Simulation summary

crystal, space group, system, functional, remark, result, measured
Be4 Cd1 S2 Se3, "Imm2, No. 44", -, HSE, -, ΔEf -0.92 eV atom⁻¹, -
Sn3 Tl1 Y12, "P4/mmm, No. 123", -, r²SCAN, -, density of states within about 0.4 eV of the Fermi energy 1.312 states/eV per atom, -
Co1 Ir2 W1, "I4/mmm, No. 139", parallel spin alignment, LDA, -, total magnetic moment per atom 0.32 μB per atom, -
Ca2Ag, I4/mcm, -, SCAN, doubtful: it includes the strain energy of another functional's geometry, ΔEf -0.26 eV atom⁻¹, -
N2 Zn3, "R-3c, No. 167", -, HSE, -, theoretical minimum direct band gap 1.038 eV, "N2 Zn3 (cubic, Ia-3): band gap 1.23 eV (film)"
W2Ir3Ru3, P-3m1, -, HSE, without LO-TO splitting, maximum zone-center phonon frequency (no LO-TO splitting) 291 1/cm, -
InAl2N2Sb, Cm, -, HSE, -, lowest optical-branch frequency at the BZ center (negative for an imaginary mode) 63.78 1/cm, -
CrPt5P, P4/mmm, spins up-up-down, r²SCAN, -, theoretical electronic band gap 0.00 eV, -